{"compound": "MgAl2SnAs4", "space_group": "I-42m", "method": "PBEsol", "bulk modulus [GPa]": 61}
{"compound": "RbKCd2Cl4Br2", "space_group": "I4/mmm", "method": "HSE06", "calculated electronic band gap [eV]": 2.6}
{"compound": "MgTaIr2", "space_group": "Fm-3m", "method": "CHGNet 0.3.0 (machine-learned potential)", "atomic volume [Å³ per atom]": 16}
{"compound": "OsBiSb", "space_group": "Pmn21", "method": "HSE06", "calculated electronic band gap [eV]": 0.6}
{"compound": "ordered In0.5Al0.5Ge", "space_group": "P4/mmm", "method": "BEEF-vdW", "lowest ω_opt(Γ) (< 0 if imaginary) [cm^-1]": 37.22}
{"compound": "RbNaMgSe2", "space_group": "I-4m2", "method": "r2SCAN", "atomic volume [Å³ per atom]": 29}
{"compound": "Na2YBiO4", "space_group": "P2/m", "method": "HSE06", "calculated electronic band gap [eV]": 3.1}
{"compound": "BaSrAu2Si4P6", "space_group": "Pm", "method": "PBEsol", "remark": "doubtful", "mean electronic dielectric constant ε_∞": 11.84, "isotropically averaged refractive index n(λ → ∞)": 3.441}
{"compound": "Li2ZnGeS2Se2", "space_group": "C2", "method": "PET-OMAD-S (machine-learned potential)", "remark": "without LO-TO splitting", "highest phonon wavenumber at q = 0 (without LO–TO splitting) [cm^-1]": 403}
{"compound": "ZnGa2Se4", "space_group": "P-42m", "method": "HISS", "calculated direct band gap [eV]": 2.645, "experiment": "ZnGa2Se4 (defective stannite, I-42m): band gap 2.32 eV (single crystal, 298 K, optical absorption)"}
{"compound": "ordered Sr0.5Ca0.5Mg", "space_group": "C2/m", "method": "HSE06", "near-Fermi-level density of states (DOS, window half-width ≈ 0.4 eV) [states/eV per atom]": 0.722}
{"compound": "Ba2TaSnO6", "space_group": "P4/mmm", "system": "uniaxial strain ∥ [110]: +0.75%", "method": "HSE06", "calculated electronic band gap [eV]": 0.0}
{"compound": "TiIrZnAl", "space_group": "F-43m", "method": "TASK", "conduction-band effective mass [m₀]": 1.18}
{"compound": "MgZn7S4Se4", "space_group": "P3m1", "method": "PET-OMat-S (machine-learned potential)", "lowest ω_opt(Γ) (< 0 if imaginary) [cm^-1]": 26.87, "Tr(κ_L)/3 at room temperature [W m⁻¹ K⁻¹]": 8.741, "lattice contribution to the thermal conductivity normal to the c axis at room temperature [W m⁻¹ K⁻¹]": 9.819, "lattice thermal conductivity κ_L along c at room temperature [W m⁻¹ K⁻¹]": 6.585, "average κ_L at room temperature (isotopically pure) [W m⁻¹ K⁻¹]": 9.055}
{"compound": "MgGa2GeN4", "space_group": "I-42m", "method": "PBEsol", "bulk modulus [GPa]": 174}
{"compound": "Li4AgCl5", "space_group": "R-3m", "method": "PBEsol+D3", "formation energy [eV per atom]": -1.9}